Simulation summary

[TPSS] Nb3VGa2C2 in P3m1: calculated band gap = 0.0 eV
[rSCAN] BeHgCdSe3 in Imm2: calculated band gap = 0.8 eV
[RS-DDH] SrCaN12 in F222: calculated band gap = 6.4 eV
[HSE12s] cubic antiperovskite Sr3NSb, ε_biax = -2% in the (001) plane: calculated band gap = 0.8 eV [observed: unstrained Sr3NSb (Pm-3m): band gap 1.15 eV (powder, diffuse reflectance)]
[DFT (LDA)] In6Al2N5As3 in Cm: calculated band gap = 0.0 eV
[hybrid DFT (HSE06)] SrCdOTe in P6_3mc: calculated band gap = 2.0 eV
[hybrid DFT (HSE06)] SrMoO4 (strontium molybdate) in R-3m, fixed SrUO4 cell: calculated band gap = 1.0 eV
[M06-SX] Cu2HfSe3 in P2_1/m: calculated band gap = 1.3 eV
[PBEsol+SOC] YCoAl2 in Cmcm: calculated band gap = 0.0 eV
[hybrid DFT (HSE06)] Pb2Sn2Se2TeS in Cm: calculated band gap = 0.6 eV
[DD-PBE0] Mg2OS in Pmmn, ε_biax = -0.8% in the (001) plane: calculated band gap = 4.9 eV
[hybrid DFT (HSE06)] Li3ScAs2 in P-3m1, on the lattice of Li3YAs2: calculated band gap = 0.5 eV
[DFT (r2SCAN)] InAl3P2As2 in P-4m2: calculated band gap = 1.7 eV
[revPBE0] KBeAs in P-6m2: calculated band gap = 2.5 eV
[DFT (r2SCAN)] ScZrCu4Ga2 in P-6m2: calculated band gap = 0.0 eV
[HSE06+D3(BJ)] SbSe2 in C2/m: calculated band gap = 1.1 eV